First-principles data

| formula | space group | system | method | remark | result | measured |
|---|---|---|---|---|---|---|
| rhombohedral Ba2C6MgN6O6 | R-3 | evaluated at temperature T = 600 K | r²SCAN | - | cubic-to-harmonic force ratio in percent at classical thermal displacements 16; Γ_4ph as a percentage of Γ_total for heat-carrying phonons 13; Wigner coherence term as a percentage of total κL 20 | - |
| tetragonal AgF4Na | I4/mcm | - | r²SCAN | - | strongest infrared line wavenumber 571 cm⁻¹; intensity of the strongest infrared line 318 km/mol; ΣI_IR 908 km/mol; highest polar LO phonon frequency 621 cm⁻¹ | - |
| 14H-silicon carbide | - | - | r²SCAN | without LO-TO splitting | ω_max(Γ) 970 cm⁻¹ | SiC (3-layer polytype, F-43m): highest zone-centre phonon 795 cm⁻¹ (Raman) |
| cubic AgBa4O12Sb3 | Im-3m | electron carriers | HSE06 + SOC | - | Seebeck coefficient S at T = 600 K and doping concentration 1e+18 cm⁻³ -416 μV/K; Seebeck coefficient S at T = 600 K and doping concentration 1e+19 cm⁻³ -224 μV/K; Seebeck coefficient S at T = 600 K and doping concentration 1e+20 cm⁻³ -75 μV/K | - |
| hexagonal AgLa3Se7Sn | P63 | - | r2SCAN+rVV10 | - | u_rms,∥c(Ag, 298 K) 0.185 Å; root mean square atomic displacement (Ag, ⊥ c, 298 K) 0.104 Å; u_rms,∥c(La, 298 K) 0.099 Å; root mean square atomic displacement (La, ⊥ c, 298 K) 0.094 Å; u_rms,∥c(Sn, 298 K) 0.083 Å; root mean square atomic displacement (Sn, ⊥ c, 298 K) 0.106 Å | - |
| orthorhombic hafnium trisulfide (HfS3) | Cmcm | - | r2SCAN+rVV10 | without LO-TO splitting | ω_max(Γ) 529 cm⁻¹ | HfS3 (P21/m): highest zone-centre phonon 524 cm⁻¹ (298 K, Ag mode, Raman) |
| triclinic H4Na2O7Te2 | P-1 | holes in the valence band | r2SCAN + SOC | - | Seebeck coefficient S at T = 900 K and doping concentration 1e+18 cm⁻³ 798 μV/K; Seebeck coefficient S at T = 900 K and doping concentration 1e+19 cm⁻³ 599 μV/K; Seebeck coefficient S at T = 900 K and doping concentration 1e+20 cm⁻³ 401 μV/K; Seebeck coefficient S at T = 900 K and doping concentration 1e+21 cm⁻³ 202 μV/K | - |
| CaLaAgTe3 | P21/m | at 300 K | r2SCAN+rVV10 | - | cubic-to-harmonic force ratio in percent at classical thermal displacements 22; Γ_4ph as a percentage of Γ_total for heat-carrying phonons 10; Wigner coherence term as a percentage of total κL 10 | - |
| Li6WN4 | P42/nmc | at 600 K | r²SCAN | - | κL along a 4.4 W/(m K); lattice thermal conductivity along the b axis 4.4 W/(m K); κ_lat (c axis) 4.5 W/(m K) | - |
| 4H-barium ruthenate | - | evaluated at temperature T = 300 K | r²SCAN | - | lattice thermal conductivity (kL) 3.3 W/(m K); lattice thermal conductivity κl in the absence of isotopic disorder 3.4 W/(m K); lattice thermal conductivity of a polycrystal with 100 nm grains 2.6 W/(m K); thermal diffusivity α (lattice only) 1.3 mm²/s; volumetric specific heat at constant volume 2.51 MJ/(m³ K); heat-capacity-weighted anharmonic linewidth (% of frequency) 1.9 | - |
| Cu2HgSnSe3S | Cm | - | r²SCAN | - | DOS at EF with SOC 0.003 per eV per atom | - |
| orthorhombic magnesium orthogermanate (Mg2GeO4) | Imma | evaluated at temperature T = 300 K | r²SCAN | - | lattice thermal conductivity (kL) 20 W/(m K); lattice thermal conductivity κl in the absence of isotopic disorder 21 W/(m K); lattice thermal conductivity of a polycrystal with 100 nm grains 10 W/(m K); thermal diffusivity α (lattice only) 7.2 mm²/s; volumetric specific heat at constant volume 2.85 MJ/(m³ K); heat-capacity-weighted anharmonic linewidth (% of frequency) 1.2 | - |